We ran PET-OMAD-S (machine-learned potential) on tetragonal Na2AgBiS4 in #85 (P-4 configuration, 33% heteroatomic pairs) and found that its formation energy per atom is -0.45 eV/atom.
We ran PET-OMat-S (machine-learned potential) on ZrMoCN in P3m1 and found that its G_VRH is 119.1 GPa, its Hill-averaged Young's modulus is 309.8 GPa, its single-crystal elastic constant C11 is 426.3 GPa, its single-crystal elastic constant C12 is 147.0 GPa, its single-crystal elastic constant C13 is 152.3 GPa and its single-crystal elastic constant C33 is 596.8 GPa.
We ran DFT-r2SCAN on monoclinic Ga2Al6N4Sb3As in #8 (+3% uniaxial deformation along [010]) and found that its length of lattice vector a is 12.87 Å, its lattice parameter b is 8.469 Å, its lattice parameter c is 6.247 Å, its density ρ is 4.444 g cm⁻³, its mean nearest-neighbour (NN) spacing is 2.156 Å and its minimum distance from Sb to its nearest neighbors is 2.698 Å.
When orthorhombic Li2SiS3 in #36 is calculated with DFT-HSE06, the computed energy gap is 4.18 eV.
We ran HSE06@PBE on orthorhombic CdZn3S3Se in #38 and found that its computed energy gap is 2.04 eV.
When hexagonal FeB2 in #191 (cell parameters taken from AlB2) is calculated with DFT-r2SCAN, the electronic density of states near the Fermi level (within about 0.2 eV) is 0.348 states/eV per atom, the average electron speed at the Fermi level is 4.458 10⁵ m/s, the spin polarization P close to the Fermi level is -55.70 % and the largest atomic spin magnetic moment is 3.124 μB.
We ran rVV10 on SnSTe in R-3m and found that its cell volume per atom is 27.7 Å3/atom.
We ran SevenNet-0 (machine-learned potential) on tetragonal Ni2Al in #140 and found that its formation energy per atom is -0.26 eV/atom.
When monoclinic Zr2SnSSe5 in #8 (under biaxial strain of -0.8% in the (001) plane) is calculated with rev-vdW-DF2, the cell volume per atom is 25.3 Å3/atom.
When NiPS3 (C2/m) is measured, the band gap is 1.6 eV and the ordered moment is 1.05 μB (monoclinic layered honeycomb, for Ni, quoted from earlier experiment). We ran DFT-HSE06 on monoclinic NiPS3 in #12 and found that its computed direct band gap is 2.987 eV and its largest atomic spin magnetic moment is 1.497 μB.
When tetragonal Ti2MoNi in #123 is calculated with DFT-r2SCAN, the electronic density of states near the Fermi level (within about 0.2 eV) is 0.887 states/eV per atom, the average electron speed at the Fermi level is 3.153 10⁵ m/s, the G_VRH is 46.28 GPa, the Hill-averaged Young's modulus is 127.3 GPa, the single-crystal elastic constant C11 is 247.4 GPa and the single-crystal elastic constant C12 is 166.1 GPa.
We ran DFT-r2SCAN on trigonal BaMnO3 in #164 (remark: not the ground state) and found that its net magnetization is 0.60 μB/atom.
When rhombohedral CaPd4O8 in #166 (under biaxial strain of +3% in the (0001) plane) is calculated with DFT-r2SCAN, the cell volume per atom is 14.4 Å3/atom.
When orthorhombic SrSnS2 in #26 is calculated with DFT-PBEsol, the elastic Debye temperature θ_D is 240.0 K.
When monoclinic HfZrSeS5 in #6 is calculated with optPBE-vdW, the formation energy per atom is -1.35 eV/atom.
When tetragonal Sr2HfSe4 in #139 is calculated with PET-MAD-S 1.6 (machine-learned potential), the lowest optical-branch frequency at the BZ center (negative for an imaginary mode) is -30.91 cm^-1.
When tetragonal Li4MnPd5 in #123 is calculated with DFT-r2SCAN (remark: not the ground state; doubtful: two programs disagree under PBEsol), the formation energy per atom is -0.43 eV/atom.
We ran PBEsol+D3(BJ)-ATM on cubic SrGeF6 in #225 and found that its static relative permittivity is 4.6.
We ran r2SCAN-L on orthorhombic LiZrNO in #59 (remark: doubtful) and found that its m_h* (harmonic average over directions) is 0.480 m_0.
We ran DFT-HSE06 on hexagonal VNi7 in #187 (remark: doubtful: a missing or small moment may come from starting with too little spin, or none; without LO-TO splitting) and found that its highest optical phonon frequency at Γ is 306 cm^-1.
When trigonal Cd5CuO6 in #157 is calculated with DFT-r2SCAN, the electronic density of states near the Fermi level (within about 0.4 eV) is 0.173 states/eV per atom, the spin polarization P close to the Fermi level is -79.73 % and the largest atomic spin magnetic moment is 0.677 μB.
We ran GLLB-SC on CSe2 in P42/mnm and found that its computed energy gap is 3.32 eV.
When orthorhombic RuBi2 in #58 is calculated with DFT-r2SCAN, the electronic density of states near the Fermi level (within about 0.2 eV) is 0.141 states/eV per atom and the energy relative to the C2/m phase is -45.21 meV per atom.
When triclinic C6H14Fe2N4O4Se2 in #2 is calculated with HSE06+D3, the computed energy gap is 2.43 eV.